First-principles data

Calculations on trigonal Ti₂VCN₂ (P3m1) with DFT (PBE) yield a theoretical energy gap of 0.00 eV.

With DFT (PBE), we obtain for Li2MnFeO4 (P2) (remark: doubtful) a c lattice constant of 4.293 angstrom and a maximum first-shell bond length around oxygen of 2.274 angstrom.

With DFT (PBEsol), we obtain for rhombohedral Cs₃LuH₃Br₃ (R3m) (at 1 GPa) a ρ_calc of 4.639 g/cm³, an average nearest-neighbor distance ⟨dNN⟩ of 2.566 angstrom and a H-site bond distance averaged over the first neighbor shell of 2.044 angstrom.

Calculations on rhombohedral PbSnPBi (R3m) with DFT (PBE) yield an electronic density of states near the Fermi level (within about 0.2 eV) of 0.412 states/eV per atom and a mean magnitude of the group velocity on the Fermi surface of 7.145 10⁵ m/s.

With rSCAN, we obtain for orthorhombic Pt₃Pd₃GeSi₂ (Amm2) ((001) in-plane biaxial strain of -2.4%) an atomic volume of 14.7 Å³/atom.

With DFT (PBEsol), we obtain for tetragonal Pt₆AgZn (P4/mmm) (-1% strain applied along the [100] axis) a c lattice constant of 7.835 angstrom, a ρ_calc of 18.74 g/cm³, an average nearest-neighbor distance ⟨dNN⟩ of 2.725 angstrom, a shortest Pt nearest-neighbour distance of 2.710 angstrom, a maximum first-shell bond length around platinum of 2.817 angstrom and a mean transverse strain ε_trans of 0.420 %.

When HgTe (F-43m) is measured, the volume is 33.70 Å³/atom (diffraction). With Stillinger-Weber (force field), we obtain for wurtzite mercury telluride (P6₃mc) (relaxed from Cmc2_1) an atomic volume of 33.7 Å³/atom.

Calculations on orthorhombic ordered Hf₀.₅Ti₀.₅FeH (Amm2) with DFT (PBEsol) yield a magnetization M of 0.09 Bohr magnetons per atom.

With DFT-LDA, we obtain for hexagonal Mg₅In (P6̄2m) (+1.5% strain applied along the [0001] axis) an atomic volume of 22.4 Å³/atom.

With r2SCAN meta-GGA, we obtain for tetragonal ordered Hf₀.₅Ti₀.₅O₂ (I4̄m2) ((001) in-plane biaxial strain of +2.4%) an atomic volume of 13.0 Å³/atom.

Calculations on orthorhombic PdCoGe₂ (Pmn2₁) with DFT (PBEsol) yield a formation energy from the elements of -0.36 eV/atom.

With DFT (PBEsol), we obtain for rhombohedral ordered NaCl₀.₈Br₀.₂ (R3̄m) ((0001) in-plane biaxial strain of -2.25%) a lattice strain perpendicular to the (0001) planes of 1.984 %.

Experimentally, unstrained TiNiSi (Pnma) has a volume of 13.19 Å³/atom (diffraction). Calculations on orthorhombic TiNiSi ((001) in-plane biaxial strain of -1.5%) with AM05 yield an atomic volume of 12.6 Å³/atom.

With PBE+D3(BJ), we obtain for In2GaSe3 (C2/m) (-3% biaxial strain in the (001) plane) an a-axis lattice constant of 11.08 angstrom, a b of 3.893 angstrom, a c lattice constant of 14.88 angstrom, a ρ_calc of 5.911 g/cm³, an average nearest-neighbor distance ⟨dNN⟩ of 2.565 angstrom and a shortest In nearest-neighbour distance of 2.636 angstrom.

With PBE+D3(BJ), we obtain for hexagonal ordered W₀.₅Mo₀.₅SSe (P6̄m2) (at 4 GPa) (remark: without LO-TO splitting) a highest phonon wavenumber at q = 0 (without LO–TO splitting) of 465 cm^-1.

With MACE-MPA-0 (machine-learned potential), we obtain for Co3PdGeSi3 (R3) (-3.6% uniaxial strain along [0001]) an atomic volume of 11.8 Å³/atom.